First-principles data

1. trigonal lithium aluminum disulfide in P3m1, No. 156, neutral Al vacancy, simulation box of 36 atoms: B3LYP calculated width of the largest electronic gap close to E_F 1.796 eV, calculated HOMO-LUMO gap 1.012 eV
2. trigonal ordered MoS₀.₅Se₀.₅Te in P3m1, No. 156, neutral antisite S on the Se sublattice, simulation box of 24 atoms: HSE06@PBE calculated width of the largest electronic gap close to E_F 0.944 eV, calculated HOMO-LUMO gap 0.944 eV
3. Zr3Ge3N8 in C2, Al substituting for Ge (site 2 of 2), 1 in 6: HSEsol calculated width of the largest electronic gap close to E_F 2.207 eV, calculated HOMO-LUMO gap 0.000 eV, total magnetic moment per cell 1 μ_B, largest on-site spin moment 0.204 μ_B
4. Cd4HgS5 in Cm, neutral Hg interstitial, 30-atom cell: HSE06@PBE calculated width of the largest electronic gap close to E_F 0.877 eV, calculated HOMO-LUMO gap 0.877 eV
5. orthorhombic CdZnSnO₄ in Imma, No. 74, neutral antisite Cd on the Sn sublattice, simulation box of 28 atoms: HSE06 calculated width of the largest electronic gap close to E_F 1.228 eV, calculated HOMO-LUMO gap 0.000 eV, total magnetic moment per cell 2 μ_B, largest on-site spin moment 0.409 μ_B
6. wurtzite BAs in P63mc, P substituting for As, 1 in 18: HSE06@PBE calculated width of the largest electronic gap close to E_F 1.785 eV, calculated HOMO-LUMO gap 1.785 eV [expt.: undoped BAs (cubic (zinc blende), F-43m): band gap 1.82 eV (single crystal, 300 K, UV-visible absorption)]
7. orthorhombic ordered W₀.₇₅Mo₀.₂₅S₂ in Pmm2, No. 25, substitutional N on the S site (site 1 of 4), 1 of 16 replaced: r2SCAN+D3(BJ)-ATM calculated width of the largest electronic gap close to E_F 0.266 eV, calculated HOMO-LUMO gap 0.000 eV [expt.: W0.75Mo0.25S2 (alloy, P63/mmc): band gap 2.27 eV (1 layer, 300 K, scanning tunnelling spectroscopy)]
8. rutile stannic oxide in P4₂/mnm, No. 136, neutral Sn vacancy, simulation box of 24 atoms: HSE06 (remark: doubtful) calculated width of the largest electronic gap close to E_F 1.048 eV [expt.: undoped SnO2 (rutile, P42/mnm): band gap 3.7 eV (0 K)]
9. rhombohedral ordered AlP₀.₂As₀.₈ in R3m, No. 160, substitutional Cd on the Al site (site 1 of 5), 1 of 15 replaced: rSCAN calculated width of the largest electronic gap close to E_F 1.419 eV, calculated HOMO-LUMO gap 0.000 eV
10. delafossite LaCuO2 in R-3m: r2SCAN calculated width of the largest electronic gap close to E_F 2.783 eV, calculated HOMO-LUMO gap 2.783 eV
11. β-germanium(IV) nitride in P6₃/m, No. 176, substitutional O on the N site (site 1 of 2), 6.25% O-doped: r2SCAN calculated width of the largest electronic gap close to E_F 2.029 eV, calculated HOMO-LUMO gap 0.000 eV
12. trigonal ordered Mg₀.₂₅Zn₀.₇₅O in P3m1, No. 156: PBE0 calculated width of the largest electronic gap close to E_F 3.754 eV, calculated HOMO-LUMO gap 3.754 eV [expt.: Mg0.25Zn0.75O (alloy, wurtzite, P63mc): band gap 3.8 eV (film, 300 K, optical absorption)]
13. monoclinic copper diphosphide in P2₁/c, No. 14, substitutional Ag on the Cu site, 1 of 8 replaced: AM05+U calculated width of the largest electronic gap close to E_F 0.764 eV, calculated HOMO-LUMO gap 0.764 eV [expt.: undoped CuP2 (P21/c): band gap 1.55 eV (optical absorption edge at room temperature)]
14. orthorhombic Mg₂ZnO₃ in Immm, No. 71, neutral Zn vacancy, simulation box of 30 atoms: PW91 calculated width of the largest electronic gap close to E_F 3.170 eV, calculated HOMO-LUMO gap 0.000 eV
15. monoclinic ordered CdS₀.₁₂₅Se₀.₈₇₅ in Pm, No. 6, substitutional As on the Se site (site 6 of 7), 7.14% As-doped: PBEsol calculated width of the largest electronic gap close to E_F 0.461 eV, calculated HOMO-LUMO gap 0.000 eV
16. tetragonal ordered PbZr₀.₅Ti₀.₅O₃ in P4mm, No. 99: PBE calculated width of the largest electronic gap close to E_F 1.618 eV, calculated HOMO-LUMO gap 1.618 eV
17. trigonal GeSi₂ in P3m1, No. 156, substitutional Al on the Si site (next to 4 Si), 1 of 16 replaced: HSE06 calculated width of the largest electronic gap close to E_F 0.904 eV, calculated HOMO-LUMO gap 0.000 eV
18. CdI2-type hafnium disulphide, substitutional P on the S site, -1% (0001) epitaxial strain, dopant fraction 1/18: PBE+D3(BJ) calculated width of the largest electronic gap close to E_F 0.458 eV, calculated HOMO-LUMO gap 0.000 eV [expt.: undoped HfS2 (P-3m1): band gap 1.9 eV]
19. ScAlCO in P63mc, neutral H interstitial, 32-atom cell: PBEsol calculated width of the largest electronic gap close to E_F 0.913 eV, calculated HOMO-LUMO gap 0.000 eV
20. AlNbO4 in Pnc2, neutral O interstitial, 48-atom cell: HSE06@PBE calculated width of the largest electronic gap close to E_F 5.098 eV, calculated HOMO-LUMO gap 5.098 eV
21. orthorhombic In₂AlP₂Sb in Imm2, No. 44, neutral Al vacancy, simulation box of 30 atoms: AM05 calculated width of the largest electronic gap close to E_F 0.440 eV, calculated HOMO-LUMO gap 0.000 eV
22. SnSi2N4 in P21/m, B substituting for Si (site 2 of 2), 1 in 8: HSEsol calculated width of the largest electronic gap close to E_F 2.600 eV, calculated HOMO-LUMO gap 0.000 eV, total magnetic moment per cell 1 μ_B, largest on-site spin moment 0.319 μ_B
23. GaIn3N4 in P-43m, neutral Ga vacancy, 32-atom cell: HSEsol calculated width of the largest electronic gap close to E_F 0.364 eV, calculated HOMO-LUMO gap 0.364 eV, total magnetic moment per cell 3 μ_B, largest on-site spin moment 0.574 μ_B
24. kyanite (Al₂SiO₅): HSE06@PBE calculated width of the largest electronic gap close to E_F 7.605 eV, calculated HOMO-LUMO gap 7.605 eV [expt.: band gap 9.4 eV (kyanite, 300 K, normal-incidence specular reflectance)]